formula	space group	system	theory	remark	calculated VBM–CBM gap [eV]	lab value
MgInAlTe4	#82	-	HSEsol	-	2.2	-
CdZnCl4	#13	-	r2SCAN+rVV10	-	4.5	-
Ag3TaSe4	#121	-	HSE	-	1.7	-
NaVF6	R-3	no spin	r2SCAN+U	-	3.8	-
PbI2	#65	-	GGA-PBE	-	1.3	PbI2 (P-3m1): band gap 2.55 eV (a direct gap, at about 4 K, from the exciton series)
Ce2PTe	#166	-	GGA-PBE	-	0.0	-
Au3AsSe3	#161	-	HSE	-	1.6	-
Na2FeO3	C2/m	-	r²SCAN	-	1.5	-
B3O4F	#29	-	DD-r2SCANH	-	13.2	-
LiInTeSe	#24	-	HSE	-	2.4	-
LiF·H2O	P2	-	HSE	-	8.4	-
perovskite TmCrO3	-	-	GGA-PBE	4f levels left out	1.5	optical gap 3.29 eV (from a Tauc plot for a direct gap, at an unstated temperature, by diffuse reflectance, on a powder)
Lu12Ni2Tl3	I4/mmm	-	r²SCAN	-	0.0	-
BaF2	#189	-	HSE	-	8.4	BaF2 (Fm-3m): band gap 10.6 eV (probably a direct gap, at 298 K, by two-photon absorption)
Cs2LuInBr6	#14	-	r2SCAN+rVV10	-	3.3	-
MnRuOsSb	#216	-	r²SCAN	-	0.0	-
Y(OH)2F	#59	-	HSE	-	6.8	-
Li2MgTiO4	#119	-	HSE	-	3.5	-
LuP3O9	#9	-	r²SCAN	-	6.4	-
LiHf2N3	Cmcm	-	GW (G0W0@r2SCAN)	-	1.7	-
LuThPd	#62	-	r²SCAN	-	0.0	-
BaMg4Ge3	#123	-	HSE	-	0.0	-
Na2Li2Si3O8	I-4	-	HSE	-	6.2	-
orthorhombic ZnSnN2	Pna21	-	HSE	-	1.3	-
CaPbLu2O5	#63	-	HSE	-	4.0	-
NaLi2ScBr6	C2	-	DD-r2SCANH with spin-orbit coupling	-	5.9	-
BeTe	#186	-	HSE	-	2.9	BeTe (F-43m): band gap 2.8 eV
Cu4TiO4	#71	-	HSE	-	1.4	-
Ti2ZnB2	#65	-	r²SCAN	-	0.0	-
TbScS3	#155	-	HSE	4f levels left out	2.9	-
Ag2PdF6	#164	-	r²SCAN	-	1.5	-
CuAlS2	#156	-	HSE	-	2.3	CuAlS2 (chalcopyrite, I-42d): band gap 3.49 eV (300 K, direct, electroreflectance)